Simulation summary

1. ScGaO3 (P63/mmc): optB88-vdW (remark: doubtful: it includes the strain energy of another functional's geometry) ΔE_f -2.95 eV/atom
2. HfZr2N3 (C2/m): r2SCAN near-Fermi-level density of states (DOS, window half-width ≈ 0.4 eV) 0.304 states/eV per atom
3. Ta2GeTe (Imm2), +1.5% (010) biaxial strain: PBE near-Fermi-level density of states (DOS, window half-width ≈ 0.2 eV) 0.248 states/eV per atom, average band velocity magnitude at E_F 3.850 10⁵ m/s, strain energy per atom 5.924 meV atom⁻¹, half-trace of the in-plane stress tensor (compression negative) 3.105 GPa
4. ordered In0.5Al0.5P0.5As0.5 (P3m1): HSE06 theoretical minimum direct energy gap 1.409 eV
5. rock-salt TaC (Fm-3m): rev-vdW-DF2 theoretical band gap E_g 0.00 eV
6. Ta6CN2 (P312), +1.6% (10-10) biaxial strain: PET-OMAD-S (machine-learned potential) average volume per atom 13.5 Å³/atom
7. CsPbCl2Br perovskite (P4/mmm): PBE incompressibility 21 GPa
8. α-cristobalite GeO2: PBEsol ε(0) 5.7; vs measured: GeO2 (P42/mnm): static permittivity 14.5 (single crystal, in the basal plane, infrared reflectance)